crystal & symmetry & measured & method & formation energy [eV/atom] \\
\hline
strontium hafnate & No. 62 & formation enthalpy = -1784 kJ/mol (298 K, Kubaschewski's thermochemical tables) & vdW-DF-cx & -3.51 \\
half-Heusler LuPtBi & - & - & vdW-DF2 & -0.92 \\